Calculated properties

LDA run on TaPt₂ [#139] finished: density of states within about 0.4 eV of the Fermi level = 0.410 states/eV per atom
LDA run on CdInSbSe [R3m] finished: energy of formation = -0.3 eV/atom
LDA run on PbCdSn₂Te₄ [#10], -2.4% uniaxial strain along [001] finished: energy relative to the unstrained cell = 2.534 meV/atom, uniaxial stress, positive in tension = -1.042 GPa
r2SCAN+rVV10 run on η-Mn3N2 [I4/mmm], -2.4% uniaxial strain along [001] finished: density of states within about 0.4 eV of the Fermi level = 0.320 states/eV per atom, largest spin moment on one atom = 3.456 μB; vs lab value: unstrained Mn3N2 (I4/mmm): ordered moment 3.4 μB (for Mn, 11 K, neutron powder diffraction)
PBEsol run on Ta4CN [P-3m1] (remark: without LO-TO splitting) finished: top optical phonon = 666 cm-1
r2SCAN run on Sr₃SeTe₂ [#164] finished: mean electron mass = 0.37 m_e
r2SCAN run on KMgPCl₆ [#149], +3.6% biaxial strain in the (10-10) plane, other dimensions held finished: lowest optical phonon at the zone centre (negative if imaginary) = 34.66 cm⁻¹, mean electronic relative permittivity = 2.924, long-wavelength refractive index (mean over directions) = 1.710
PET-OMat-S (machine-learned potential) run on Ta3Cu2Al3 [P3m1] (remark: without LO-TO splitting) finished: top optical phonon = 331 cm-1
vdW-DF-cx run on Au₂Sn₃In [#187] finished: computed band gap = 0.0 eV
PBEsol+D3 run on RbLiCd₃O₄ [#8] (remark: doubtful: it includes the strain energy of another functional's geometry) finished: energy of formation = -1.3 eV/atom
LDA run on Ta₃NbCo₄Si₄ [#215] finished: bulk modulus = 228 GPa
WC run on MgGeAsP [#24] (remark: doubtful: it includes the strain energy of another functional's geometry) finished: energy of formation = -0.3 eV/atom
r2SCAN run on RuPt [P4/mmm] (remark: doubtful) finished: energy of mixing from Pt and Ru in the Fm-3m structure = 19.66 meV/atom
PBEsol+SOC run on HfAl₂Mn₃ [#123], +3.6% shear strain between [100] and [001] finished: computed band gap = 0.0 eV
PET-OMat-S (machine-learned potential) run on Ca₄SnAs [#123] finished: volume = 32 Å³/atom
HSE06 run on Na₂SnMg₂Te₄ [#12] finished: computed smallest direct gap = 1.582 eV